PBEsol run on LiFeF4(100) in #65, 9.7 Å slab (remark: not the ground state) finished: work function φ = 8.01 eV
LDA run on InBi in F-43m, (110) surface, 7.1 Å film finished: computed electronic band gap = 0.00 eV
PBE+D3(BJ) run on Li2Mg3As2Se in P4/mmm, I substituting for Se, 1 in 4 (remark: doubtful: it includes the strain energy of another functional's geometry) finished: substitution energy E_sub = 0.91 eV
PBEsol run on ordered PbTe0.5Se0.5(110) in #26, 9.6 Å slab finished: computed electronic band gap = 0.37 eV; vs experiment: bulk PbTe0.5Se0.5 (alloy, Fm-3m): band gap 0.3 eV (300 K, optical gap)
r2SCAN run on BCT-zinc oxide, N_{O}, 1 out of 16 (remark: doubtful: it includes the strain energy of another functional's geometry) finished: substitution energy E_sub = 4.70 eV
PET-OMat-S (machine-learned potential) run on BeAlB(110) in #216, 7.0 Å slab finished: E_surf = 1.87 J/m2
PBE run on Ba2SnO4 (barium orthostannate) in #55 finished: incompressibility = 89 GPa
PBEsol run on HfZrGeSiO8 in Pm finished: mean atomic volume = 10.6 Å3/atom
LAK run on R8 germanium, Mn_{Ge} (site 1 of 2), 12.5% Mn doping, +2.4% biaxial strain in the (0001) plane finished: DOS within ~0.4 eV of E_F = 0.360 states/eV per atom, degree of spin polarisation around E_F = 3.79 %, total magnetization of the cell = 2.787 Bohr magnetons, maximum atom-resolved spin moment = 3.353 Bohr magnetons
PBE run on NbMoAl10 in #148, Mn_{Mo}, 1 out of 4 finished: substitution energy E_sub = 0.79 eV
PBEsol run on Ni3RuPt2 in C2/m finished: E_f = 0.02 eV per atom
r2SCAN+rVV10 run on ordered Ge1.5Si1.5N4 in #174, Al_{Ge}, with 16.7% aluminum (remark: doubtful: the moment doesn't fit the electron count, so bands are partly filled on this k-mesh) finished: total magnetization of the cell = 0.778 Bohr magnetons, maximum atom-resolved spin moment = 0.242 Bohr magnetons
PBEsol run on ZrO2 (zirconium dioxide), (001)-oriented slab, ≈8-Å-thick layer finished: E_vac − E_CBM = 3.25 eV
PET-MAD-S 1.6 (machine-learned potential) run on TaNbC in #157 finished: elastic modulus C44 = 118.9 GPa, highest Gamma-point phonon wavenumber of the calculated cell = 645.5 cm⁻¹, Poisson's ratio ν_H in the Hill approximation = 0.308, longitudinal sound velocity v_l (polycrystalline) = 5.781 km s⁻¹, polycrystalline shear wave velocity = 3.045 km s⁻¹, Debye temperature from elastic constants = 421.8 K
PBE+D3 run on ZnGa2S4 (zinc thiogallate), In_{Zn} in a sheet, 1 out of 4 (remark: doubtful: it includes the strain energy of another functional's geometry) finished: substitution energy E_sub = 0.68 eV
SevenNet-l3i5 (machine-learned potential) run on Sr2Li2AlSn in #186 finished: incompressibility = 25 GPa
PBE run on ordered Si1.5Ge0.5C(010) in #9, 10.1 Å slab finished: VBM depth below vacuum = 4.78 eV
PBEsol run on In2GaPAs2 in Imm2, neutral As vacancy (next to 2 Ga and 2 In), 30-atom cell finished: computed widest band gap in the vicinity of the Fermi level = 0.770 eV, computed gap between the highest occupied and lowest unoccupied levels = 0.000 eV
PBE run on Ni5Au7AgIn3 in Amm2, Ga substituting for In (next to 10 Au and 2 Ni), 1 in 6 finished: DOS within ~0.4 eV of E_F = 0.628 states/eV per atom
HSE06 run on InGaAlSb3(11-20) in #156, 4.4 Å slab finished: VBM depth below vacuum = 5.34 eV
PBEsol run on anatase hafnia(100) in #141, 4.0 Å slab finished: average nearest-neighbor distance = 1.962 Å, z_max − z_min of the slab's atomic positions = 2.279 Å, minimum interatomic distance = 1.914 Å
r2SCAN run on ordered Rb0.5K0.5Sr3 in #187 finished: mass density = 2.180 g/cm3, average nearest-neighbor distance = 4.352 Å, unit-cell edge length a = 8.887 Å, c = 7.243 Å, average distance d_avg from Sr to the 12 nearest atoms = 4.434 Å
PBEsol run on ZrSe2, P substituting for Se in a sheet, 12.5% P finished: work function φ = 5.93 eV
r2SCAN run on ScInGa4Al6N12 in #1 (remark: doubtful) finished: harmonic mean of the directional hole effective masses = 0.706 m₀
PBE run on MgPbS2(010) in #59, 17.1 Å slab finished: computed smallest valence-to-conduction band gap at the same k-point = 1.816 eV
GFN1-xTB (tight binding) run on Si5Ge3 in P1 finished: mean atomic volume = 21.0 Å3/atom
LDA run on ordered Cd0.8Hg0.2S(11-20) in #160, 8.4 Å slab finished: VBM depth below vacuum = 6.04 eV
LDA run on CrAs (chromium arsenide) in #62 finished: total magnetic moment per atom = 1.00 μ_B/atom; vs experiment: CrAs (zincblende, F-43m): saturation moment per atom 1.5 μB (film, 300 K, epitaxial on GaAs(001), field in plane, SQUID magnetometry)
PET-OMat-S (machine-learned potential) run on C15 NbCr2 in Fd-3m, neutral Cr vacancy, 24-atom cell, Nb-rich finished: defect formation energy = 2.51 eV
HSE06@PBE run on SrS (strontium sulfide), (110)-oriented slab, ≈8 Å thick, Sr → Ba substitution at the outermost Sr sites finished: E_vac − E_CBM = 1.23 eV
LDA run on PdBr2 (palladium bromide) in #166, 2D slab, 2-layer finished: computed electronic band gap = 0.00 eV
PBE run on KAlF4 (potassium tetrafluoroaluminate) in #119, Sr_{K}, 1 out of 8 finished: unit-cell edge length a = 7.281 Å, c = 3.895 Å, ⟨d⟩ from the doped site to its 8 NNs = 2.639 Å, relative change in volume per atom = 2.522 %